Within r2SCAN+rVV10, TlNaBr4 (#121) is found to have a minimum optical vibrational frequency of 33 cm-1, a maximum phonon frequency ω_max at Γ (with NAC) of 213 cm-1 and a vibrational frequency of sodium moving in phase with its own copies of 109 cm-1.
Experiment gives TiS2 (C6 (CdI2 type), P-3m1) an optical gap of 0.7 eV (298 K, near-stoichiometric, slightly Ti-rich). Within HSE06 hybrid DFT, TiS2 (R-3m) is found to have a theoretical bandgap of 0.68 eV.
Experimentally, FeInO3 (P63/mmc) has a volume of 11.67 Å³/atom (296 K, diffraction). Within r2SCAN+U, LiNbO3-type FeInO3 (R3c) is found to have a cell volume per atom of 11.3 Å3/atom.
Within r2SCAN+rVV10, BiRbS2 (#14) is found to have a heat of formation of -0.89 eV atom⁻¹.
Within PET-OMat, quasi-harmonic to first order (on a structure that the potential relaxed and DFT didn't), Th3SiC (#63) is found to have an orientationally averaged coefficient of linear thermal expansion α at 300 K from a machine-learned interatomic potential of 6.6 10⁻⁶/K, a mean Grüneisen constant at 300 K using a machine-learned force field of 0.93, an axial thermal expansivity along a at T = 300 K using a machine-learned force field of -2.3 10⁻⁶/K, a linear thermal expansion coefficient along the b axis at 300 K from a machine-learned potential of 18.5 10⁻⁶/K and a thermal expansion coefficient along the c axis at 300 K from a machine-learned potential of 3.6 10⁻⁶/K.
ScZnGa (P63mc) was studied in r2SCAN+rVV10, for the best-conducting or the mean polarisation, where its lowest plasmon excitation energy (polarization-averaged or polarized along the best-conducting direction) equals 14.30 eV.
ZnAl2SiP4 (Pc) was studied in r2SCAN meta-GGA, where its optical dielectric constant equals 8.28.
Within r2SCAN+rVV10, ScLiTe2 (#164) is found to have a cell volume per atom of 25.5 Å3/atom.
Within vdW-DF-cx, AsSeBr (#11) is found to have a cell volume per atom of 26.0 Å3/atom.
B2 RuTi was studied in r2SCAN meta-GGA, where its spectrally averaged (700–1350 nm) volume-normalised absorption of a small nanosphere in water equals 2.7 μm² per μm³ and its spectrally averaged (400–700 nm) volume-normalised absorption of a small nanosphere in water equals 6.3 μm² per μm³.
Ti4La4SrO15 (#150) was studied in a fit to the RPA's screening (on r2SCAN's bands), where its inverse range of the dielectric screening equals 1.45 Å⁻¹.
PaNaN2 (#166) was studied in r2SCAN+rVV10, where its largest principal effective mass of holes equals 3.72 m_0, its splitting between the top two valence bands at the VBM equals 0.26 eV, its minimum energy separation to the next conduction band for states near the CBM equals 0.84 eV and its minimum energy spacing between the highest and second-highest valence bands near the band edge equals 0.19 eV.